Calculated properties

Compound, Symmetry, Case, observed, Functional, Remark, Average volume per atom [Å^3/atom]
Zn2Si2Sb3As, "C2, monoclinic", -, -, LDA, -, 25.0
BaPdBiO6, "P312, trigonal", -, -, r2SCAN, -, 16.3
VMo2, "C2/m, monoclinic", -, -, SevenNet-0 (machine-learned potential), -, 15.1
LuWO4, "P2/c, monoclinic", (010) in-plane biaxial strain of +2.4%, -, PBEsol, -, 11.9
CaZnSn, "C2/m, monoclinic", -, CaZnSn (P63mc): volume 23.86 Å³/atom (diffraction), r2SCAN+SOC, -, 23.9
NbRhCu4, "F-43m, cubic", -, -, LDA, -, 12.2
Cu2P, "Fm-3m, cubic", -, -, LDA, -, 12.8
TaCu3, "P-6m2, hexagonal", -, -, r2SCAN, -, 13.6
RbLi5Bi2, "P3m1, trigonal", -, -, SG4, -, 26.7
dolomite-type BaB2SnO6, -, -, -, r2SCAN+SOC, -, 12.9
In4GaP4As, I-4m2, at 2 GPa, -, r2SCAN, -, 24.4
CdAs2O6, "P-31m, trigonal", -, "volume 10.91 Å³/atom (293 K, diffraction)", PBEsol, -, 11.3
Mo2Al3, "C2/m, monoclinic", -, -, SevenNet-l3i5 (machine-learned potential), doubtful: it relaxed to a cell whose proportions differ from the given one's by over 8%, 15.6
Pb2SnS3, "Immm, orthorhombic", (010) in-plane biaxial strain of +1%, -, HSE12s, -, 26.3
Fe2Ga2Si, "C2/m, monoclinic", -, -, r2SCAN, "doubtful: the cells may be in different spin or electronic states, so their differences needn't come from the stated change", 12.9
SiGa, Amm2, -, -, HSE06, -, 16.8
HgMg3Te4, "Amm2, orthorhombic", -, -, r2SCAN, -, 34.2
half-Heusler HfIrBi, -, -, -, PBEsol, -, 21.6
KClF, "I4/mmm, tetragonal", -, -, HSE06, -, 22.9
NaMoTl2F6, Fm-3m, -1% biaxial strain in the (111) plane, unstrained NaMoTl2F6 (Fm-3m): volume 16.17 Å³/atom (diffraction), PBEsol, -, 15.7
Mg2CuInSe4, "I-42m, tetragonal", -, -, PBEsol, -, 25.1
Cu2Al, "Cmmm, orthorhombic", -, -, SG4, -, 12.3
Y2PdN2, "I4/mmm, tetragonal", -, -, r2SCAN, -, 15.1
CaSr3S4, "P4/mmm, tetragonal", -, -, SevenNet-l3i5 (machine-learned potential), -, 26.8